DFT results

[r2SCAN+rVV10] orthorhombic SnCdSeTe (Pmn2_1): E_form = -0.42 eV/atom
[r²SCAN] trigonal Mg3Pt2ZnSi2 (P3m1): ρab (phonon-limited, 300 K) = 13.91 uOhm cm, electron-phonon coupling constant λ = 0.681, electronic mean free path ℓ at room temperature = 10.45 nm
[GGA-PBEsol] tetragonal ZrVSn (P4/nmm): DOS within ~0.2 eV of EF = 0.536 states/eV per atom, C11 = 150.1 GPa, C12 = 150.1 GPa, C13 = 100.6 GPa, C33 = 226.7 GPa, C44 = 68.18 GPa
[Stillinger-Weber (force field)] HgZnSSe (P3m1), +3% biaxial strain in the (0001) plane: V/N = 24.6 Å^3/atom
[HSE06] tetragonal BaIrNiAs2 (I-4m2): lowest zone-center optical phonon frequency (negative if imaginary) = 51.10 cm^-1
[mBEEF] Cd2Sn2ZnSe5 (R3m) (remark: doubtful: it includes the strain energy of another functional's geometry): E_form = -0.44 eV/atom
[LDA] tetragonal Pd2AuIn (P4/mmm): DOS within ~0.2 eV of EF = 0.179 states/eV per atom
[r²SCAN] TaNbNi2 (P4/mmm): V/N = 14.0 Å^3/atom
[MACE-MPA-0 (machine-learned potential)] Sr2CuAl (R3m) (remark: without LO-TO splitting): ω_max(Γ) = 228 cm^-1
[rev-vdW-DF2] NiAs-type SnCu (remark: without LO-TO splitting): ω_max(Γ) = 223 cm^-1
[MACE-MPA-0 (machine-learned potential)] trigonal InGa5As6 (P31m), +3% uniaxial strain along [11-20], other dimensions held (remark: without LO-TO splitting): ω_max(Γ) = 235 cm^-1
[GGA-PBEsol] hexagonal Mo2P3 (P-6m2), +2.25% biaxial strain in the (0001) plane: DOS within ~0.2 eV of EF = 0.211 states/eV per atom, strain-induced change in total energy = 12.43 meV/atom, mean in-plane stress σ∥ (positive = tensile) = 5.597 GPa
[MACE-MPA-0 (machine-learned potential)] tetragonal SrMg2Hf2O7 (I4/mmm) (remark: without LO-TO splitting): ω_max(Γ) = 791 cm^-1
[r²SCAN] monoclinic RbLiCd3O4 (Cm): lowest zone-center optical phonon frequency (negative if imaginary) = 63.00 cm^-1
[GGA-PBEsol] rhombohedral Cd4PbS4Se (R3m): electron band mass = 0.18 mₑ
[GAM] zircon-type ScVO4: V/N = 12.2 Å^3/atom; vs expt.: volume = 11.79 Å³/atom (296 K, diffraction)